crystal	symmetry	case	measured	functional	result
monoclinic Ag2Ba2Se3	C2/m	-	-	an optimally tuned hybrid (PBE-based)	tuned percentage of short-range HF exchange 35.4 %; spread Ω of the Wannier function used in the optimal tuning 2.90 Å²
tetragonal GeK2Se4Zn	I-42m	-	-	r²SCAN	theoretical density 4.18 g cm⁻³; energy above the lowest-energy combination of other phases 6 meV atom⁻¹; cohesive energy per atom 3.12 eV atom⁻¹
tetragonal MnPt2Sc	P4/mmm	-	-	r²SCAN	K0 164 GPa
cubic CrCu3Te4	P-43m	-	-	r²SCAN	computed band gap Eg 0.00 eV
NbCu2	Immm	-	-	r²SCAN	theoretical density 8.88 g cm⁻³; cohesive energy per atom 4.62 eV atom⁻¹; electronic DOS g(EF) 0.404 per eV per atom
Sc6N5	C2/m	-	-	r2SCAN+rVV10	theoretical density 4.11 g cm⁻³; energy above the lowest-energy combination of other phases -18 meV atom⁻¹; cohesive energy per atom 6.55 eV atom⁻¹; electronic DOS g(EF) 0.20 per eV per atom
monoclinic AgBe35O36	Cm	-	-	r²SCAN	V/N 7.1 Å^3/atom
CaAl2Si2-type As2BaMg2	-	-	-	r²SCAN	V/N 27.2 Å^3/atom
monoclinic K2Mg2O3	P21/c	-	-	derived from HSE06, and from the study of self-trapping (r2SCAN, with the carrier's self-interaction removed), with any spin-orbit correction	computed energy gap, corrected for any spin-orbit coupling, minus the depth of the self-trapped hole (STH) state measured from the VBM 2.96 eV
monoclinic C2NbZr2	C2/m	-	-	r²SCAN	heat of formation -0.75 eV atom⁻¹
monoclinic C4Hf2Ti3	C2/m	V_{C}^{0}, C-rich conditions	-	r²SCAN	formation energy E_f 2.09 eV
orthorhombic PdS2	Pbca	-	band gap = 0.7 eV	HSE	computed band gap Eg 0.86 eV